First-principles data

According to GGA-PBEsol, Mg8In (space group I4/mmm) has a volume of 22.4 A^3/atom.

According to PET-OMAD-S (machine-learned potential), Au2Ga2P2SbAs (space group P2) has a volume of 22.4 A^3/atom.

At the OFR2 level, AlZnRhIr (space group F4̄3m) (biaxially strained by -2.4% in the (110) plane) shows a volume of 12.9 A^3/atom.

At the HSE06 hybrid DFT level, CuLaSb (space group P6̄m2) shows a volume of 24.9 A^3/atom.

At the AM05 level, SrNiSnGe2 (space group I4mm) shows a volume of 20.5 A^3/atom.

At the HSE06 hybrid DFT level, V₃Ti₃C₂N₄ (space group P3m1) shows a volume of 9.0 A^3/atom.

At the GGA-PBEsol level, CrAu5 (space group Pmmm) (remark: doubtful: it relaxed to a cell whose proportions differ from the given one's by over 8%) shows a volume of 16.6 A^3/atom.

According to r2SCAN meta-GGA, LuAsTe (space group P4/nmm) has a volume of 24.1 A^3/atom.

At the DFT-LDA level, CuPdHfGe₂ (space group I4̄m2) shows a volume of 15.3 A^3/atom.

At the r2SCAN+SOC level, CuLu₂La (space group P4mm) shows a volume of 26.5 A^3/atom.

According to TPSS, ordered Zr₀.₅Hf₀.₅NbN₂ (space group P3m1) has a volume of 11.4 A^3/atom.

According to PET-MAD-S 1.6 (machine-learned potential), trilithium tantalate (space group C2/m) (biaxially strained by -2% in the (001) plane) has a volume of 9.0 A^3/atom. In the lab, unstrained Li3TaO4 (C2/c) shows a volume of 9.43 Å³/atom (293 K, diffraction).

At the r2SCAN meta-GGA level, ordered RaBe₂As₀.₅P₁.₅ (space group Amm2) shows a volume of 19.4 A^3/atom.

At the HSE06 hybrid DFT level, RhMnTiGe (space group F4̄3m) (biaxially strained by -1.6% in the (001) plane) shows a volume of 12.8 A^3/atom.

At the DFT-LDA level, MgZnO2 (space group R3m) shows a volume of 11.5 A^3/atom.

At the r2SCAN+D3(BJ)-ATM level, PtLaI (space group P3̄m1) shows a volume of 32.7 A^3/atom.